Simulation summary

DFT-r2SCAN predicts that a Sc substitutional on Cu in cubic Cu3N (1 in 24) (remark: doubtful: the moment doesn't fit the electron count, so bands are partly filled on this k-mesh) has a net spin moment of the cell of 0.707 μB and a largest spin moment on one atom of 0.096 μB.
DFT (LDA) gives TlNaO2 (001) (space group I41/amd) (9.4 Å film) (remark: doubtful: it includes the strain energy of another functional's geometry) a surface energy of 1.12 J/m2.
DFT-r2SCAN predicts that FeSeO4 (100) (space group Pmn21) (11.9 Å film) (remark: not the ground state) has a largest spin moment on one atom of 3.534 μB.
PET-OMAD-S (machine-learned potential) gives a neutral vacancy on the Ag sublattice (4-fold site) in Ag3As2O8 (space group P-1) (26-atom cell, from the pure elements) a formation energy of 1.88 eV.
DFT (LDA) predicts that the (010) surface of Cs2Ge3Te5 (space group C2/m) (6.5 Å film) has a work function of 4.30 eV.
DFT-HSE06 predicts that a (100) film of HfTiV2O8 (about 10 Å thick (on the ordered crystal's own axes)) (remark: doubtful) has a calculated band gap of 1.19 eV.
MS-PBEl gives BaPt2GeBi (space group P21/m) (remark: doubtful: it includes the strain energy of another functional's geometry) a formation energy of -0.71 eV/atom.
MACE-MPA-0 (machine-learned potential) gives Co6Pd2FeNi (space group Amm2) a formation energy of 0.05 eV/atom.
DFT-r2SCAN predicts that a neutral Cs vacancy (site 4 of 4) in Cs4Sb2O5 (space group Cm) (44-atom cell, from the pure elements) has a formation energy of 3.71 eV.
HISS gives Pt4CoFe3 (110) (space group P4/mmm) (7.6 Å film) (remark: doubtful: the cells may be in different spin or electronic states, so their differences needn't come from the stated change) a magnetic moment of 1.75 μB/atom.
r2SCAN+rVV10 predicts that wolframite-type TaGaO4 (010) (space group P2/c) (16.7 Å film) has an ionization potential of 7.94 eV.
r2SCAN+SOC predicts that neutral In on the Cu site in InCuPdTi (space group F-43m) (32-atom cell, from the pure elements) (remark: doubtful: it includes the strain energy of another functional's geometry) has a formation energy of 0.68 eV.
DFT (LDA) predicts that Al2Zn3Ag3 (space group C2/m) has a density of states within about 0.4 eV of the Fermi level of 0.248 states/eV per atom.
DFT-PBEsol gives Sr2MnFeO6 (space group P4/mmm) a density of states within about 0.4 eV of the Fermi level of 0.346 states/eV per atom, a spin polarisation near the Fermi level of 34.86 % and a largest spin moment on one atom of 2.716 μB.
DFT-HSE06 gives a Sr substitutional on K (site 1 of 2) in TlK2AsCl6 (space group R3) (1 in 6) (remark: doubtful: it includes the strain energy of another functional's geometry) a substitution energy of -0.63 eV.
N12 gives a film with its surfaces parallel to the (100) planes of ScNaK2F6 (about 12 Å thick) an electron affinity of 1.80 eV.
DFT-PBEsol predicts that Zr substituting for Hf in HfNb2C2 (space group C2/m) (1 in 7) has a density of states within about 0.4 eV of the Fermi level of 0.337 states/eV per atom.
DFT-r2SCAN predicts that an Al substitutional on Sn in SnPb5S5Te (space group P3m1) (1 in 4) has a calculated gap between filled and empty levels of 0.000 eV.
DFT-HSE06 predicts that Zn4CdSeTe4 (100) (space group Imm2) (8.6 Å film) has an ionization potential of 5.88 eV.
DFT-PBEsol predicts that a Co substitutional on Pt (site 2 of 5) in Sn3Pt12Cr (space group P4/mmm) (1 in 24) has a lattice constant a of 3.953 Å, a lattice constant c of 15.91 Å, a mean distance from the doped site to its 12 nearest neighbours of 2.785 Å and a change in volume per atom of -0.841 %.
WC gives AlGaInP3 (010) (space group Cc) (11.9 Å film) (remark: doubtful: it includes the strain energy of another functional's geometry) a surface energy of 0.91 J/m2.
DFT-r2SCAN gives the neutral H interstitial in MoReV2S8 (space group Pmm2) (24-atom cell, from the pure elements) (remark: doubtful: it includes the strain energy of another functional's geometry) a formation energy of 0.09 eV.
r2SCAN+rVV10 gives a Sn substitutional on In (site 2 of 2) in In3ZnSc12 (space group P4/mmm) (1 in 6) a density of states within about 0.4 eV of the Fermi level of 1.384 states/eV per atom.
r2SCAN+rVV10 predicts that Mg3CaO8 (space group R-3) (remark: doubtful: it includes the strain energy of another functional's geometry) has an energy of mixing from MgO2 and CaO2 in the Pa-3 structure of 11.44 meV/atom.
DFT-r2SCAN gives NiCsC2N2Br (space group I4/mmm) a formation energy of -0.49 eV/atom.
PBEsol+DMFT predicts that PtCoW2 (space group I4/mmm) has a largest lasting moment of a d shell in the paramagnet of 0.282 μB, a largest instantaneous moment of a d shell of 1.491 μB and a mass enhancement of the quasiparticles of 1.244.
DFT-HSE06 predicts that a Ti substitutional on Mo (site 1 of 4) in Co2Ru3Mo2 (space group P3m1) (25% Ti) has a density of states within about 0.4 eV of the Fermi level of 0.600 states/eV per atom, a spin polarisation near the Fermi level of -0.24 %, a net spin moment of the cell of 7.567 μB and a largest spin moment on one atom of 2.213 μB.
DFT-PBEsol gives Pt6Al3In5Si (space group R3) a longitudinal speed of sound in a polycrystal of 4.170 km/s, a transverse speed of sound in a polycrystal of 1.974 km/s and an elastic Debye temperature of 251.8 K.
DFT-r2SCAN gives AuYO (100) (space group P4/nmm) (9.5 Å film) a calculated band gap of 0.49 eV.
DFT-PBEsol gives an Y substitutional on Ba in Al7ZnBa2 (space group P-4m2) (1 in 8) a density of states within about 0.4 eV of the Fermi level of 0.287 states/eV per atom.
optB88-vdW predicts that P substituting for C (site 2 of 4) in Ta3Nb4C7 (space group R-3m) (4.76% P) has a density of states within about 0.4 eV of the Fermi level of 0.350 states/eV per atom.
As measured, undoped AgInTe2 (I-42d) has a band gap of 0.96 eV. DFT-HSE06 predicts that Pt substituting for In in AgInTe2 (space group I-42d) (1 in 8) has a calculated widest gap near the Fermi level of 0.393 eV and a calculated gap between filled and empty levels of 0.000 eV.